DFT results

Within PBEsol, tetragonal K2PtH4 (space group #139) is found to have a theoretical direct band gap of 2.630 eV.

Within PBE, wurtzite CdTe (space group P63mc) is found to have a volume per atom of 35.9 A^3/atom. In the lab, CdTe (F-43m) shows a volume of 34.01 Å³/atom (diffraction).

orthorhombic HfTiNb2Si8 (space group #44) was studied in MACE-MPA-0 (machine-learned potential), where its lowest zone-centre optic mode frequency (negative when imaginary) equals 103.4 cm-1.

Within r²SCAN, cubic NiSi2 (nickel disilicide) (space group #225) is found to have an elastic tensor component C44 of 88.83 GPa.

Within GFN1-xTB (tight binding), cubic Cu (copper) (space group #225) is found to have a longitudinal sound velocity vl (polycrystalline) of 3.537 km/s, a transverse elastic wave velocity in the polycrystal of 1.487 km/s and a Debye temperature ΘD from the average sound velocity of 207.9 K. When it is measured, the longitudinal speed of sound is 4560 m/s, or 4.56 km/s, the transverse speed of sound is 2.27 km/s (298 K) and the Debye temperature is 345 K (approximate).

Within PBE, NaLaPb2O6 (space group I-42m) is found to have a mass per unit volume of 7.461 g cm⁻³, an average nearest-neighbor distance of 2.260 Å, a lattice constant a of 5.872 Å, a cell length c of 8.680 Å and a mean distance d_avg of the 6 nearest atoms from the Pb site of 2.181 Å.

rhombohedral Cs4HgCdTe2 (space group #166) was studied in PBE, where its formation enthalpy equals -0.71 eV per atom.

orthorhombic NbW2IrO8 (space group #65) ([100], [010] shear strain component = +3.38%) was studied in PBE, where its average nearest-neighbor distance equals 1.991 Å, its minimum first-shell coordination distance d_min of Nb equals 2.044 Å and its longest center-to-vertex distance in the Nb coordination polyhedron equals 2.053 Å.

Within revPBE, orthorhombic RhCo3 (space group #65) ((010) in-plane biaxial strain of +1.6%) is found to have a magnetic moment per atom of 1.48 μB/atom.

Within LDA, a sheet of HfSSe is found to have an average nearest-neighbor distance of 2.543 Å, a thickness between the outermost atoms of 3.187 Å, a lattice constant a of 3.626 Å, a cell length b of 6.259 Å and a mean distance d_avg of the 6 nearest atoms from the Hf site of 2.573 Å.

Within PW91, tetragonal Sr2RuNbO6 (space group #123) (uniaxial [110] strain of +1%) is found to have a magnetic moment per atom of 0.12 μB/atom.

Within rSCAN, orthorhombic TaNb3N4 (space group #44) is found to have a density of states N(E) averaged over approximately EF ± 0.2 eV of 0.173 states/eV per atom.